the study of adsorption in BEEF-vdW (on RPBE's structures) run on Ni, (111) surface plane finished: spread of the adsorption energy of H over BEEF-vdW's ensemble = 0.08 eV, spread of the adsorption energy of S over BEEF-vdW's ensemble = 0.19 eV, spread of the adsorption energy of H less that of S over BEEF-vdW's ensemble = 0.14 eV
HSEsol run on Mg₃MoO₆ [R3̄, rhombohedral] finished: calculated band gap = 4.0 eV
r²SCAN+rVV10 run on ScO(OH) [I4/m, tetragonal] finished: formation energy = -2.8 eV per atom [experimental value: ScO(OH) (orthorhombic): formation enthalpy = -1093.3 kJ/mol, or -2.8328 eV/atom (298 K)]
r²SCAN run on MgCN₂ [R3̄m, rhombohedral] finished: hole self-trapping energy = 0.18 eV, depth of the self-trapped hole's level = 1.34 eV
r²SCAN+rVV10 run on Cs [Im3̄m, cubic] finished: volume = 117 Å³ per atom [experimental value: volume = 110.45 Å³/atom (5 K, diffraction)]
r²SCAN run on Ti₃Ga₂B₄ [P3̄m1, trigonal] finished: volume = 11 Å³ per atom
r²SCAN run on CsLuSc₂Zr₂N₆ [P6₃/mmc, hexagonal] finished: shear modulus = 95 GPa, Young's modulus = 237 GPa
r²SCAN+U run on LiGdMg₂Mo₆O₁₆ [P3m1, trigonal] finished: formation energy = -2.3 eV per atom
the study of a molecule's splitting in DFT (r²SCAN, on a path from the gas that only a learned potential relaxed) run on OsSbSe [P2₁/c, monoclinic], (100) surface plane (remark: on (100)) finished: barrier to splitting gaseous H2 in r2SCAN = 0 eV
r²SCAN run on TaAg₂Al₅ [Pmma, orthorhombic] finished: net magnetic moment = 0.0 μB per atom
GGA-PBEsol run on MgZrRh2 [Fm-3m], (110) surface finished: work function = 4.2 eV
r²SCAN run on FeNi₂Zn [Fm3̄m, cubic] finished: net magnetic moment = 1.1 μB per atom
r²SCAN run on Zr2NiP2 [P63/mmc], interstitial He finished: binding energy of one added He atom = -2.86 eV, volume that one added He atom takes up = 6.7 Å³, change of the cell's net moment with one He atom added = 0.00 μB
r²SCAN run on LaPt [Cmcm, orthorhombic] finished: volume = 25 Å³ per atom
r²SCAN+rVV10 run on GdSc₂₂CrTe₁₂Se₂₄ [Pmm2, orthorhombic] finished: formation energy = -1.7 eV per atom
r²SCAN run on Tb₆ScMg₂₂ [R3m, rhombohedral] (remark: 4f moments left out) finished: net magnetic moment = 0.0 μB per atom
r²SCAN run on KLaVO₄ [P4/nmm, tetragonal], He interstitial defect finished: binding energy of one added He atom = -0.45 eV, volume that one added He atom takes up = 5.5 Å³, change of the cell's net moment with one He atom added = 0.00 μB
the study of doping limits (r²SCAN, against HSE06's band edges) run on Ca₁₅PbO₁₆ [Im3̄m, cubic] finished: p-type doping limit above the valence-band top = 0.31 eV, n-type doping limit below the conduction-band bottom = 2.10 eV
r²SCAN+rVV10 run on KCuRh₂Se₄ [R3m, rhombohedral] finished: formation energy = -0.6 eV per atom
HSE run on Si₈C₆O₇ [P3̄1m, trigonal] finished: calculated least direct gap = 3.50 eV
r²SCAN run on Ca₂LaCd₂Ge₂O₈(AsO₄) [Ibca, orthorhombic] finished: density = 5.38 g/cm³, energy above competing phases = 20 meV/atom, cohesive energy = 5.05 eV/atom
HSE run on Ag₂HgGeTeS₃ [Cm, monoclinic] finished: calculated least direct gap = 0.88 eV, calculated band gap with spin-orbit coupling = 0.80 eV
r²SCAN run on Hf24In7Ga8B24 [P321] finished: volume = 15 Å³ per atom
r²SCAN run on SrLaNiSn [Pnma, orthorhombic] finished: shear modulus = 20 GPa, Young's modulus = 50 GPa
r²SCAN+U run on ordered Ba₁.₇₅Sr₀.₂₅MnO₃ [Pm, monoclinic] finished: volume = 17 Å³ per atom
r²SCAN run on Ti₄CoBe₃ [R3̄m, rhombohedral] finished: volume = 13 Å³ per atom
r²SCAN+rVV10 run on Ca₂BiRu₂O₇ [Cmc2₁, orthorhombic], (100) surface plane finished: surface energy = 1.1 J/m²
r²SCAN run on ordered OsGe₀.₂₅Si₀.₇₅ [R3, rhombohedral], (022̄1) surface plane (remark: may be polar) finished: surface energy = 2.3 J/m²
r²SCAN run on BaLaPt₂Si₆ [Amm2, orthorhombic] finished: surface energy of the lowest termination of the easiest face = 0.67 J/m²
r²SCAN run on BeGeSi5N8 [Pm] finished: formation energy = -1.0 eV per atom
r²SCAN+U+rVV10 run on VO₂F [P2₁/c, monoclinic] finished: formation energy = -2.5 eV per atom
an optimally tuned hybrid (PBE-based) run on calcite-type InBO₃ finished: tuned share of exact exchange at short range = 29.5 %, spread of the Wannier function that it's tuned on = 0.97 Å²